[r2SCAN+rVV10] O5Pd2S (No. 12): volume per atom = 12 Å^3/atom
[DFT (r2SCAN)] Ag2HfO5Si (No. 62): volume per atom = 13 Å^3/atom
[DFT (r2SCAN)] Be4N2O3Si (No. 36): volume per atom = 7 Å^3/atom
[DFT (r2SCAN)] MgO2V (No. 166): volume per atom = 10 Å^3/atom
[DFT (r2SCAN)] GaMoO5Zn2 (No. 156): volume per atom = 11 Å^3/atom
[r2SCAN+rVV10] Al2S4Ti (No. 59): volume per atom = 18 Å^3/atom
[DFT (r2SCAN)] Mo3Sn2Ti (No. 123): volume per atom = 18 Å^3/atom
[DFT (r2SCAN)] Ca2O5Y2 (No. 12): volume per atom = 15 Å^3/atom
[hybrid DFT (HSE06)] La6NiAl4SiO18 (I4/mmm): volume per atom = 11 Å^3/atom
[DFT (r2SCAN)] chalcopyrite BeN2Si (No. 122): volume per atom = 8 Å^3/atom; vs experiment: BeN2Si (Pna21): volume 8.36 Å³/atom (diffraction)
[r2SCAN+rVV10] AgPtSe2 (No. 2): volume per atom = 20 Å^3/atom
[r2SCAN+rVV10] Ga2TaTe5 (No. 11): volume per atom = 31 Å^3/atom